Calculated properties

WC run on hafnium titanium silicide (HfTi5Si6) (Pmmm) finished: density of states N(E) averaged over approximately E_F ± 0.4 eV = 0.600 states/eV per atom
PBEsol run on AsNbO4 (Pna2_1), +0.8% [001] uniaxial strain (remark: doubtful) finished: electron effective mass m* = 2.68 m_e
PBEsol run on zinc rhenium oxide (Zn2Re2O7) (Fd-3m) finished: formation energy per atom = -1.31 eV atom⁻¹
PBE run on silver gallium oxide (AgGaO2) (R3m) finished: volume per atom = 12.1 Å^3/atom; vs experiment: AgGaO2 (Pna21): volume = 13.59 Å³/atom (293 K, diffraction)
PBEsol run on HfOS (P2_13) finished: electron effective mass m* = 0.87 m_e
PET-OMat-S (machine-learned potential) run on C2NbSi (P3m1) (remark: without LO-TO splitting) finished: maximum zone-center phonon frequency (no LO-TO splitting) = 759 1/cm
AM05 run on tantalum niobium carbide (TaNb5C5) (Cm) (remark: doubtful: it includes the strain energy of another functional's geometry) finished: formation energy per atom = -0.69 eV atom⁻¹
PBEsol run on C2SiW (R3m), +0.75% [0001] uniaxial strain finished: lattice parameter along the a axis = 3.084 Å, cell parameter along the c axis = 16.87 Å, density ρ = 8.457 g/cm³, average nearest-neighbor distance ⟨d_NN⟩ = 1.930 Å, minimum first-shell distance around W = 2.025 Å, maximum first-shell bond length around tungsten = 2.137 Å